DFT results

formula  symmetry  case  method  result  experiment
Mn2CoSn3  Cmmm  (001) surface  r2SCAN meta-GGA  vacuum work function 4.6 eV  -
LaYAl4 intermetallic  #216  -  DFT (PBEsol)  electrical resistivity at 300 K 65 micro-ohm cm  -
LaGeBO5  P31  -  HSE06 hybrid DFT  calculated bandgap energy 6.1 eV  -
AgSbSiO5  #15  -  r²SCAN0  electronic dielectric constant 3.21; minimum optical phonon frequency at q = 0 40 cm⁻¹; maximum phonon frequency ω_max at Γ (with NAC) 1055 cm⁻¹  -
TiS3  P21/m  temperature: 300  Boltzmann equation in the hybrid HSE06+D3  average κL at 300 K (HSE06, BTE) 11.02 W/(m·K); HSE06 Boltzmann-transport lattice thermal conductivity κl along the poorest-conducting direction at 300 K 2.35 W/(m·K); ratio of maximum to minimum directional lattice thermal conductivity at 300 K from the Boltzmann transport equation with HSE06 8.27; mean relative phonon linewidth at 300 K (BTE, HSE06) 1.73 %; ratio of coherences' conductivity κC to total lattice thermal conductivity at 300 K (Boltzmann equation, HSE06) 1.52 %  thermal conductivity 3.5 W/(m K) (polycrystal, 95% dense, laser flash diffusivity from 323 K)
Ti3Sn7O20 (titanium tin oxide)  #65  -  Meep, on r²SCAN with the gap of HSE06  248 nm extinction ratio as a wire-grid polarizer 5.1 dB; 248 nm transmittance as a wire-grid polarizer 84 %  -
BiZr2O2 (bismuth zirconium oxide)  #139  -  r²SCAN+rVV10  theoretical density 8.72 g cm⁻³; decomposition energy (negative if stable) 56 meV atom⁻¹; cohesion energy 6.47 eV per atom; total DOS at the Fermi energy 0.30 per eV per atom  -
MnFeGa intermetallic  #62  (102) surface plane  r2SCAN meta-GGA  surface energy per unit area 1.8 J m-2  -
ZrNb2C2 (zirconium niobium carbide)  #166  spin-orbit: if heavy  anisotropic Eliashberg theory in r²SCAN  anisotropic Eliashberg Tc (r2SCAN, with any spin-orbit correction) 0.0 K  -
Rb2HgSnTe4 (rubidium mercury tin telluride)  #121  -  derived from AMSET without the carriers' screening of phonons (r²SCAN's bands fitted to HSE06's, with spin-orbit coupling), and from the phonons' Boltzmann equation (r²SCAN+rVV10)  figure of merit zT at 900 K and optimal electron doping, with κl scaled from its 300 K value 0.972  -
AgIn2AsS2  #8  -  r²SCAN+rVV10  magnetic moment 0.0 μB/atom  -
ZrS3  P21/m  -  r²SCAN+rVV10  formation energy from the elements -1.4 eV per atom  formation enthalpy -619.8 kJ/mol, or -1.606 eV/atom (powder, assessed value from Chemical Thermodynamics of Zirconium)
In2VO5 (indium vanadium oxide)  #33  -  r²SCAN+U  theoretical density 6.39 g cm⁻³; decomposition energy (negative if stable) 0 meV atom⁻¹  In2VO5 (Pnma): density 6.52 g/cm³ (single crystal, measured density)
monoclinic Pt3Si  -  -  r2SCAN meta-GGA  electrical resistivity at 300 K 28 micro-ohm cm  -
YRh2B2C  I4/mmm  (101) surface  r2SCAN meta-GGA  vacuum work function 3.2 eV  -
chalcopyrite lithium gallium ditelluride  -  -  r²SCAN+rVV10  modulus of rigidity (G) 14 GPa; tensile modulus 37 GPa  -